First-principles data

* rhombohedral RaGa₂Br₆ (R3): HSEsol theoretical smallest direct gap 4.138 eV
* tetragonal K₂CsOI (P4/mmm): GGA-PBEsol theoretical smallest direct gap 0.472 eV
* KBeP (P63/mmc): LDA theoretical band gap 0.9 eV
* SiP (P-3m1): rev-vdW-DF2 theoretical band gap 0.2 eV; vs experiment: SiP (Cmc21): band gap = 1.71 eV
* hexagonal VP₂ (P6/mmm): HSE12s theoretical band gap 0.0 eV
* monoclinic As₄S₅ (P2₁), in the P₄S₅ lattice: DD-RSH-CAM theoretical smallest direct gap 2.706 eV
* trigonal CsPbTlCl₆ (P312), (112̄0) biaxial strain, ε = +1%: r²SCAN+SOC theoretical smallest direct gap 2.534 eV
* tetragonal Ba₄Hf₃PbO₁₂ (P4/mmm): LDA volume 14 Å³/atom
* MgRh2In (Fm-3m): GGA-PBEsol volume 15 Å³/atom
* tetragonal Ta₂Ni (I4/mmm): PET-OMat-S (machine-learned potential) energy of formation -0.1 eV/atom
* TiAg (Pmma): PBEsol+DMFT largest lasting moment of a d shell in the paramagnet 0.668 μB, largest instantaneous moment of a d shell 1.796 μB, mass enhancement of the quasiparticles 1.644
* trigonal In₃NAs₂ (P3m1), (101̄0) biaxial strain, ε = +1%: SCAN density of states within about 0.2 eV of the Fermi level 0.115 states/eV per atom